Volume, by material and method

Pr3Co11B4 (P6/mmm)
- calculated, DFT-r2SCAN: 12.36 Å³/atom
- calculated, DFT-PBE: 12.41 Å³/atom
- experiment: 12.41 Å³/atom (diffraction)

NdCu4P2 (Pnnm)
- calculated, DFT (LDA): 13.89 Å³/atom
- calculated, DFT-r2SCAN: 14.71 Å³/atom
- experiment: 15.01 Å³/atom (diffraction)

LaF3 (P63/mmc)
- calculated, DFT-PBEsol: 13.45 Å³/atom
- calculated, DFT-r2SCAN: 13.75 Å³/atom
- calculated, DFT-HSE06: 13.78 Å³/atom
- calculated, HSE06+D3: 13.48 Å³/atom
- calculated, rev-vdW-DF2: 13.75 Å³/atom
- calculated, PBE0: 13.77 Å³/atom
- calculated, PET-MAD-S 1.6 (machine-learned potential): 13.75 Å³/atom
- calculated, optB86b-vdW: 13.71 Å³/atom
- experiment: 13.70 Å³/atom (diffraction)

ErMnGe (Pnma)
- calculated, DFT-PBE: 18.87 Å³/atom
- calculated, DFT-r2SCAN: 19.29 Å³/atom
- experiment: 19.19 Å³/atom (diffraction)

Ca2CuO2Cl2 (I4/mmm)
- calculated, DFT-PBEsol: 15.62 Å³/atom
- calculated, DFT-PBE: 16.64 Å³/atom
- calculated, DFT-HSE06: 16.64 Å³/atom
- calculated, DFT (LDA): 14.88 Å³/atom
- calculated, DFT-r2SCAN: 16.11 Å³/atom
- calculated, PET-OMAD-S (machine-learned potential): 15.61 Å³/atom
- calculated, rev-vdW-DF2: 15.9 Å³/atom
- calculated, r2SCAN+rVV10: 15.72 Å³/atom
- experiment: 15.99 Å³/atom (diffraction)

huntite-type HoAl3(BO3)4
- calculated, DFT-PBE: 9.22 Å³/atom
- calculated, DFT-HSE06: 8.94 Å³/atom
- calculated, DFT-r2SCAN: 8.95 Å³/atom
- experiment: 9.00 Å³/atom (100 K, diffraction)

TiMn2 (P63/mmc)
- calculated, PBE0: 16.66 Å³/atom
- calculated, DFT (LDA): 11.83 Å³/atom
- calculated, HSEsol: 15.89 Å³/atom
- calculated, rev-vdW-DF2: 12.36 Å³/atom
- calculated, DFT-PBEsol: 12.17 Å³/atom
- calculated, DFT-PBE: 12.63 Å³/atom
- calculated, MS2: 12.8 Å³/atom
- calculated, DFT-HSE06: 16.74 Å³/atom
- experiment: 13.27 Å³/atom (diffraction)
- experiment: 13.38 Å³/atom (diffraction)

C2H5N3O3 (Cc)
- calculated, PET-OMAD-S+D3(BJ) (machine-learned potential): 8.121 Å³/atom
- calculated, rVV10: 8.262 Å³/atom
- calculated, SevenNet-l3i5+D3(BJ) (machine-learned potential): 8.617 Å³/atom
- calculated, r2SCAN+rVV10: 7.923 Å³/atom
- calculated, HSE06+D3: 8.312 Å³/atom
- calculated, r2SCAN+D3(BJ): 8.075 Å³/atom
- experiment: 8.42 Å³/atom (77 K, diffraction)

Ba2GeSe4 (P21/m)
- calculated, the learned potential PET-MAD, at its own relaxed structure and not DFT's: 31.68 Å³/atom
- calculated, r2SCAN+rVV10: 30.68 Å³/atom
- calculated, DFT (LDA): 28.8 Å³/atom
- calculated, DFT-PBEsol: 29.93 Å³/atom
- calculated, DFT-HSE06: 31.62 Å³/atom
- calculated, DFT-PBE: 32.16 Å³/atom
- calculated, PET-OMAD-S (machine-learned potential): 30.1 Å³/atom
- calculated, DFT-r2SCAN: 31.58 Å³/atom
- experiment: 30.72 Å³/atom (diffraction)

C4H12Cl2PdS2 (P21/c)
- calculated, r2SCAN+rVV10: 11.15 Å³/atom
- experiment: 11.42 Å³/atom (98 K, diffraction)

BaPt2S3 (P41212)
- calculated, SevenNet-l3i5 (machine-learned potential): 24.55 Å³/atom
- calculated, DFT-r2SCAN: 23.97 Å³/atom
- calculated, DFT-PBE: 24.36 Å³/atom
- calculated, PET-OMAD-S (machine-learned potential): 23.36 Å³/atom
- calculated, DFT-HSE06: 23.98 Å³/atom
- experiment: 23.55 Å³/atom (diffraction)

CuCrS2 (R3m)
- calculated, PET-OMat-S (machine-learned potential): 16.45 Å³/atom
- calculated, DFT-r2SCAN: 16.33 Å³/atom
- calculated, DFT-PBEsol: 15.68 Å³/atom
- calculated, DFT-PBE: 16.48 Å³/atom
- calculated, PBE0: 16.52 Å³/atom
- calculated, DFT (LDA): 15.25 Å³/atom
- calculated, SevenNet-l3i5 (machine-learned potential): 16.45 Å³/atom
- calculated, MACE-MPA-0 (machine-learned potential): 16.66 Å³/atom
- experiment: 16.35 Å³/atom (diffraction)
- experiment: 16.20 Å³/atom (4 K, diffraction)
- experiment: 16.35 Å³/atom (300 K, diffraction)

Co2TlSe2 (I4/mmm)
- calculated, DFT-PBEsol: 18.84 Å³/atom
- calculated, SevenNet-l3i5 (machine-learned potential): 20.49 Å³/atom
- experiment: 19.73 Å³/atom (diffraction)

MnAlGe (P4/nmm)
- calculated, DFT-PBE: 13.29 Å³/atom
- experiment: 15.15 Å³/atom (diffraction)

C9H6N6 (P-1)
- calculated, r2SCAN+rVV10: 9.64 Å³/atom
- experiment: 10.11 Å³/atom (173 K, diffraction)

Ca5Si2O8(CO3) (P21/c)
- calculated, DFT-r2SCAN: 12.76 Å³/atom
- experiment: 12.85 Å³/atom (diffraction)